Calculated properties

compound & space group & case & experiment & method & remark & result \\
\hline
MoGeC2 & P3m1 & +4.5% uniaxial strain along [0001], other dimensions held & - & DFT-PBEsol & - & N(E) within ~0.2 eV of E$_{F}$ 0.442 states/eV per atom; elastic strain energy 30.06 meV atom⁻¹; stress along the uniaxial loading direction (positive for tension) 16.71 GPa \\
Se2 Sn1 & - & two-dimensional crystal, -1.2% biaxial strain in its plane & - & GLLB-SC & - & computed minimum vertical band gap 1.815 eV \\
C1 Ge1 Hf1 Sn1 & R3m & - & - & DFT-PBEsol & - & N(E) within ~0.2 eV of E$_{F}$ 0.466 states/eV per atom \\
Mo1 Te2 & - & two-dimensional crystal & - & DFT-PBEsol & - & nearest-neighbor distance averaged over all atoms 2.700 Å; thickness excluding van der Waals radii 3.605 Å; cell parameter a 3.483 Å; avg. NN distance at the Te site (3 neighbors) 2.700 Å \\
Ca2 Mo1 O6 Ti1 & I4/m & on the lattice of Sr2TiMoO6 & - & rSCAN & doubtful & largest local spin magnetic moment μ$_{spin}$ 1.440 μ_B \\
Cr1 N2 Nb1 & P4/mmm & - & - & MACE-MPA-0 (machine-learned potential) & - & volume 10.0 Å³/atom \\
Cl1 K1 P1 Ti1 & R3m & on the lattice of KTiPBr & - & DFT-PBE & - & magnetic moment 0.25 μB per atom \\
B3 Cd4 O10 Sb1 & Cm & -2% biaxial strain in the (010) plane & - & HSE06@PBE & - & computed band gap E$_{g}$ 2.83 eV \\
24R-SiC & R3m & at 4 GPa & SiC (phase not stated) at ambient pressure: hole mass = 1 m_e (mean value) & DFT-r2SCAN & - & hole effective mass (harmonic mean over directions) 0.598 m_0 \\
Cu1 Ni2 Sn1 & Amm2 & at 1.5 GPa & Cu1 Ni2 Sn1 (Fm-3m) at ambient pressure: volume = 13.05 Å³/atom (diffraction) & DFT-PBE & - & volume 13.3 Å³/atom \\
Bi4Te3SSe2 & Pm & - & - & HSE06@PBE & - & computed band gap E$_{g}$ 0.91 eV \\
C2 Mo1 Ti1 & R$\bar{3}$m & - & - & DFT (LDA) & - & N(E) within ~0.2 eV of E$_{F}$ 0.340 states/eV per atom; average v$_{F}$ 5.161 10⁵ m/s \\
Hf1 O5 W1 & I4mm & at 3 GPa & - & DFT-PBE & - & cell parameter a 5.315 Å; c-axis length 9.517 Å; calculated density 5.463 g/cc; nearest-neighbor distance averaged over all atoms 1.868 Å; shortest O nearest-neighbour distance 1.815 Å; longest center-to-vertex distance in the O coordination polyhedron 2.014 Å \\
C5 Ta4 V1 & C2/m & at 3 GPa & - & DFT-PBE & - & N(E) within ~0.2 eV of E$_{F}$ 0.362 states/eV per atom \\
TaSi2 & I4/mmm & on the lattice of ZrSi2 & - & DFT-PBE & - & nearest-neighbor distance averaged over all atoms 2.781 Å; avg. NN distance at the Ta site (10 neighbors) 2.838 Å \\
α-Si$_{3}$N$_{4}$ & P31c & - & - & DFT (LDA) & - & hole effective mass (harmonic mean over directions) 1.348 m_0 \\
Cd3 Ga2 O8 Sn1 & Cm & +2.4% biaxial strain in the (001) plane, other dimensions held & - & DFT (LDA) & doubtful & hole effective mass (harmonic mean over directions) 1.558 m_0 \\
Ba2 F3 Hf2 N3 & P4mm & - & - & PET-MAD-S 1.6 (machine-learned potential) & doubtful: it relaxed to a cell whose proportions differ from the given one's by over 8% & volume 16.3 Å³/atom \\
Pb2 Se1 Te2 Zn1 & P3m1 & at 6 GPa & - & DFT-HSE06 & - & computed band gap E$_{g}$ 0.00 eV \\
TlGaSSe & P3m1 & - & - & MACE-MPA-0+D3(BJ) (machine-learned potential) & without LO-TO splitting & highest phonon wavenumber at q = 0 (without LO–TO splitting) 287 1/cm \\
C15 YAl$_{2}$ & - & +0.5% biaxial strain in the (001) plane & - & PW91 & - & volume 20.5 Å³/atom \\
GaAlPSb & R3m & - & - & DFT-r2SCAN & doubtful: it includes the strain energy of another functional's geometry & formation enthalpy -0.39 eV atom⁻¹ \\
MgZnTi2O6 & C2/c & - & - & DFT-PBEsol & - & formation enthalpy -2.68 eV atom⁻¹ \\
Cr1 F5 Li1 & P2$_{1}$/c & - & - & PBE+U & - & formation enthalpy -2.86 eV atom⁻¹ \\
N8 Nb5 Ta3 & P3m1 & -2.4% biaxial strain in the (0001) plane & - & DFT-PBEsol & - & volume 10.2 Å³/atom \\
cubic HfO$_{2}$ & Fm$\bar{3}$m & - & - & DFT-PBEsol & - & electron band mass 0.80 m_0 \\
rock-salt TiN & - & -0.75% uniaxial strain along [111] & unstrained TiN (Fm-3m): volume = 9.51 Å³/atom (diffraction) & MEAM (force field) & - & volume 9.5 Å³/atom \\
As3 Ga5 P2 & Cm & +4.5% uniaxial strain along [100] & unstrained GaAs0.6P0.4 (alloy, F-43m): band gap = 1.91 eV (300 K) & HSE06@PBE & - & computed minimum vertical band gap 1.341 eV \\
delta-WN & P-6m2 & - & formation enthalpy = -24.5 kJ/mol (δ, WC-type, 298 K) & MS2 & - & formation enthalpy -0.11 eV atom⁻¹ \\
Co1 Pt1 Ru2 Si4 & Pm & - & - & DFT-PBE & doubtful: it includes the strain energy of another functional's geometry & formation enthalpy -0.59 eV atom⁻¹ \\
In2B2P3As & Pmm2 & -0.75% biaxial strain in the (100) plane & - & PET-OMat-S (machine-learned potential) & - & elastic strain energy 0.676 meV atom⁻¹; mean in-plane stress (negative in compression) -0.788 GPa \\
Hf1 O6 V2 & P$\bar{3}$m1 & - & - & DFT-PBE & - & magnetic moment 0.22 μB per atom \\